## P4O3S3 in C2
PBE+D3(BJ) results
density: 2.416 g/cc
avg. NN distance r_NN: 1.810 angstrom
unit-cell edge length a: 9.353 angstrom
b-axis length: 4.519 angstrom
cell parameter along the c axis: 9.756 angstrom
interaxial angle β in the conventional cell: 116.7 degrees

## AuAg2Sb2 in Aea2
GGA-PBEsol results
density: 9.903 g/cc
avg. NN distance r_NN: 2.758 angstrom
unit-cell edge length a: 7.099 angstrom
b-axis length: 7.037 angstrom
cell parameter along the c axis: 8.811 angstrom
mean distance d_avg of the 9 nearest atoms from the Sb site: 3.038 angstrom

## TiSnSe4 in Pmc21
rVV10 results
density: 5.288 g/cc
avg. NN distance r_NN: 2.630 angstrom

## ordered GeTe0.25S0.75Se in P3m1
GGA-PBEsol results
density: 5.180 g/cc
avg. NN distance r_NN: 2.502 angstrom
unit-cell edge length a: 7.075 angstrom
cell parameter along the c axis: 6.139 angstrom
mean distance d_avg of the 6 nearest atoms from the Ge site: 2.534 angstrom

## ordered Si0.25Ge0.75S2 in C2
GGA-PBE results
density: 2.816 g/cc
avg. NN distance r_NN: 2.196 angstrom
unit-cell edge length a: 8.468 angstrom
b-axis length: 8.390 angstrom
cell parameter along the c axis: 8.342 angstrom
interaxial angle β in the conventional cell: 90.10 degrees

## Pb2S2Ti3 in R-3m
GGA-PBEsol results
density: 7.364 g/cc
avg. NN distance r_NN: 2.529 angstrom
unit-cell edge length a: 5.846 angstrom
cell parameter along the c axis: 14.22 angstrom
mean distance d_avg of the 2 nearest atoms from the Ti site: 2.375 angstrom

## CTa2 in Fd-3m
GGA-PBE results
density: 14.77 g/cc
avg. NN distance r_NN: 2.186 angstrom
unit-cell edge length a: 8.762 angstrom
mean distance d_avg of the 3 nearest atoms from the Ta site: 2.186 angstrom
measured: CTa2 (phase not stated): density = 15.1 g/cm³ (298 K, specific gravity relative to water)

## InGaAlP3 in Cm
GGA-PBEsol results
density: 3.859 g/cc
avg. NN distance r_NN: 2.385 angstrom
unit-cell edge length a: 13.11 angstrom
b-axis length: 3.948 angstrom
cell parameter along the c axis: 5.599 angstrom
interaxial angle β in the conventional cell: 115.3 degrees

## Pb3HfTi2O9 in Cmm2
GGA-PBEsol results
density: 8.832 g/cc
avg. NN distance r_NN: 2.024 angstrom
unit-cell edge length a: 5.585 angstrom
b-axis length: 16.75 angstrom
cell parameter along the c axis: 4.179 angstrom
mean distance d_avg of the 6 nearest atoms from the Hf site: 2.073 angstrom

## InN
GGA-PBEsol results
density: 6.911 g/cc
avg. NN distance r_NN: 2.156 angstrom
unit-cell edge length a: 3.537 angstrom
cell parameter along the c axis: 5.714 angstrom
mean distance d_avg of the 4 nearest atoms from the In site: 2.158 angstrom
measured: density = 6.81 g/cm³ (298 K), a = 3.533, c = 5.693 Å (hexagonal)

## cubic PdS2
GGA-PBE results
density: 5.359 g/cc
avg. NN distance r_NN: 2.213 angstrom
unit-cell edge length a: 5.957 angstrom
mean distance d_avg of the 4 nearest atoms from the S site: 2.410 angstrom
measured: PdS2 (phase not stated): density = 4.92 g/cm³ (phase prepared at 63 kbar, 1450 C, pycnometry)

## ordered Cr2Ga0.5In0.5C in P-6m2
GGA-PBEsol results
density: 7.540 g/cc
avg. NN distance r_NN: 2.145 angstrom
unit-cell edge length a: 2.891 angstrom
cell parameter along the c axis: 12.67 angstrom
mean distance d_avg of the 12 nearest atoms from the In site: 2.860 angstrom

## ordered HgSe0.25Te0.75 in R-3m
GGA-PBE results
density: 9.423 g/cc
avg. NN distance r_NN: 3.008 angstrom
unit-cell edge length a: 4.275 angstrom
cell parameter along the c axis: 42.23 angstrom
mean distance d_avg of the 6 nearest atoms from the Hg site: 3.032 angstrom

## Sb2Se3 in Pnma
PBE+D3(BJ) results
density: 6.056 g/cc
avg. NN distance r_NN: 2.692 angstrom
unit-cell edge length a: 11.67 angstrom
b-axis length: 3.990 angstrom
cell parameter along the c axis: 11.31 angstrom
mean first-shell distance at the Se site: 2.780 angstrom
measured: density = 5.81 g/cm³ (orthorhombic, 298 K), a = 11.781, b = 3.977, c = 11.631 Å (powder X-ray diffraction, on the paper's own axes)

## AlBi4CdSr2 in I-4m2
GGA-PBE results
density: 7.563 g/cc
avg. NN distance r_NN: 3.242 angstrom
unit-cell edge length a: 4.803 angstrom
mean distance d_avg of the 12 nearest atoms from the Al site: 3.405 angstrom

## MgNiO2 in R-3m
GGA-PBE results
density: 5.057 g/cc
avg. NN distance r_NN: 2.110 angstrom
unit-cell edge length a: 3.012 angstrom
cell parameter along the c axis: 14.42 angstrom
mean distance d_avg of the 6 nearest atoms from the Ni site: 2.121 angstrom

## Al2BeCSi in P3m1, at 3 GPa
r²SCAN results
density: 2.417 g/cc
avg. NN distance r_NN: 2.006 angstrom
mean distance d_avg of the 9 nearest atoms from the Be site: 2.684 angstrom

## KO6ScSn2 in Amm2
GGA-PBE results
density: 5.019 g/cc
avg. NN distance r_NN: 2.114 angstrom
unit-cell edge length a: 8.145 angstrom
b-axis length: 5.711 angstrom
cell parameter along the c axis: 5.938 angstrom
mean distance d_avg of the 4 nearest atoms from the Sn site: 2.046 angstrom

## NbSi2Ti in Fm-3m
GGA-PBEsol results
density: 5.460 g/cc
avg. NN distance r_NN: 2.689 angstrom
unit-cell edge length a: 6.211 angstrom
mean distance d_avg of the 8 nearest atoms from the Si site: 2.689 angstrom

## B20 MnSi in P213
GGA-PBEsol results
density: 6.175 g/cc
avg. NN distance r_NN: 2.259 angstrom
unit-cell edge length a: 4.470 angstrom
mean distance d_avg of the 13 nearest atoms from the Mn site: 2.557 angstrom
measured: density = 5.9 g/cm³ (given as specific gravity), a = 4.557 Å (cubic)

## AgAlCd2Te4 in Pm
r²SCAN results
density: 5.463 g/cc
avg. NN distance r_NN: 2.703 angstrom

## AsGaInN in R3m
GGA-PBE results
density: 5.728 g/cc
avg. NN distance r_NN: 2.274 angstrom
unit-cell edge length a: 3.727 angstrom
cell parameter along the c axis: 19.77 angstrom
mean distance d_avg of the 4 nearest atoms from the N site: 2.199 angstrom

## IrNiSi4 in P4/mmm
GGA-PBEsol results
density: 7.120 g/cc
avg. NN distance r_NN: 2.369 angstrom
unit-cell edge length a: 3.922 angstrom
cell parameter along the c axis: 5.506 angstrom
mean distance d_avg of the 8 nearest atoms from the Ir site: 2.439 angstrom

## ordered Sc0.75In0.25N in I4/mmm
r²SCAN results
density: 5.383 g/cc
avg. NN distance r_NN: 2.248 angstrom

## Ge2NbSb in P3m1
r²SCAN+D3(BJ) results
density: 6.144 g/cc
avg. NN distance r_NN: 2.659 angstrom
unit-cell edge length a: 4.058 angstrom
cell parameter along the c axis: 20.47 angstrom
mean first-shell distance at the Nb site: 2.731 angstrom

## Au2BaSe2 in I4/mmm
GGA-PBE results
density: 9.104 g/cc
avg. NN distance r_NN: 2.942 angstrom
unit-cell edge length a: 4.254 angstrom
cell parameter along the c axis: 13.89 angstrom
mean distance d_avg of the 4 nearest atoms from the Au site: 2.824 angstrom

## Hf2TiN2 in R3m
GGA-PBE results
density: 10.93 g/cc
avg. NN distance r_NN: 2.222 angstrom
unit-cell edge length a: 3.165 angstrom
cell parameter along the c axis: 22.74 angstrom
mean distance d_avg of the 3 nearest atoms from the Ti site: 2.170 angstrom

## FeCoMnNi in Pmmm
GGA-PBEsol results
remark: not the ground state
density: 9.138 g/cc
avg. NN distance r_NN: 2.443 angstrom
unit-cell edge length a: 3.454 angstrom
b-axis length: 3.457 angstrom
cell parameter along the c axis: 3.476 angstrom
mean distance d_avg of the 12 nearest atoms from the Mn site: 2.448 angstrom

## Ag2Na3 in P4/mmm
GGA-PBEsol results
density: 3.915 g/cc
avg. NN distance r_NN: 3.080 angstrom
unit-cell edge length a: 3.722 angstrom
cell parameter along the c axis: 17.43 angstrom
mean first-shell distance at the Na site: 3.398 angstrom

## Y5Pt2Bi in I4/mcm
GGA-PBEsol results
density: 8.550 g/cc
avg. NN distance r_NN: 2.975 angstrom
unit-cell edge length a: 7.736 angstrom
cell parameter along the c axis: 13.55 angstrom
mean distance d_avg of the 9 nearest atoms from the Pt site: 2.954 angstrom

## Ti3W in P2/m
GGA-PBEsol results
density: 8.456 g/cc
avg. NN distance r_NN: 2.678 angstrom
unit-cell edge length a: 2.789 angstrom
b-axis length: 4.427 angstrom
cell parameter along the c axis: 5.332 angstrom
interaxial angle β in the conventional cell: 102.3 degrees

## PbSiGe2 in P3m1
GGA-PBE results
density: 5.790 g/cc
avg. NN distance r_NN: 2.532 angstrom
unit-cell edge length a: 4.232 angstrom
cell parameter along the c axis: 14.07 angstrom
mean distance d_avg of the 4 nearest atoms from the Pb site: 2.690 angstrom